Simulation summary

## monoclinic AgCNS [Cm, No. 8]
HSE results
calculated electronic band gap: 3.4 eV
expt.: AgCNS (C2/c): band gap = 3.4 eV (powder, nanostructure, diffuse reflectance)

## Be2SnSiAs4 [I-4]
evGW0@r2SCAN results
calculated electronic band gap: 1.4 eV

## rhombohedral YAlCO [R-3m, No. 166]
RS-DDH results
calculated electronic band gap: 1.3 eV

## monoclinic InAl<sub>2</sub>GaP<sub>2</sub>Sb<sub>2</sub> [Pm, No. 6], at the lattice parameters of InAl<sub>2</sub>GaAs<sub>2</sub>Sb<sub>2</sub>
MS0 results
calculated electronic band gap: 0.5 eV